Simulation summary

compound  space group  case  theory  remark  calculated Eg [eV]  experimental value
3R-MoSe2  R3m, #160  atomically thin sheet, number of layers: 3  PW91  -  0.91  MoSe2 (3-layer polytype, R3m): optical gap 1.51 eV (nanostructure, 2 layers, photoluminescence)
Cs2HfTiBr6  P-3m1, #164  -  PBEsol  -  0.00  -
chalcopyrite ZnSnSb2  -  (110) surface plane, film thickness 4.4 Å  SCAN  -  0.43  bulk ZnSnSb2 (I-42d): band gap 0.4 eV
CrOCl  Pmmn  sheet, 3 layers  r2SCAN+rVV10  -  1.58  bulk CrOCl (Pmmn): band gap 2.8 eV (bulk)
Zr2SiGe  Pmn21, #31  (100) surface plane, film thickness 3.8 Å  PBEsol  -  0.00  -
PbBr2  P63mc, #186  -  LDA (VWN)  -  2.31  PbBr2 (Pnma): band gap 4.1 eV (8 K, two-photon excitation spectroscopy)
Rb4IrAuC4  P-3m1, #164  (11-20) surface plane, film thickness 5.5 Å  HSE06@PBE  doubtful: the k-mesh, or the interpolation on it, may be too coarse  0.85  -
α-SnSe  Pnma  sheet, 1 layer  HSE06@PBE  doubtful: the step to a band edge, which was taken from another method's bands, may not hold here  1.35  SnSe (alpha phase monolayer, staggered black-phosphorus type, Pnma): band gap 2.12 eV (monolayer, film, 4.2 K, scanning tunneling spectroscopy)